DFT results

C3H12GaN in R3m / SCAN+rVV10 / atomic volume 8.9 Å3/atom [experimental value: volume 9.78 Å³/atom (150 K, diffraction)]
CuTePSe in R3m / PET-MAD-S 1.6 (machine-learned potential) / atomic volume 24.3 Å3/atom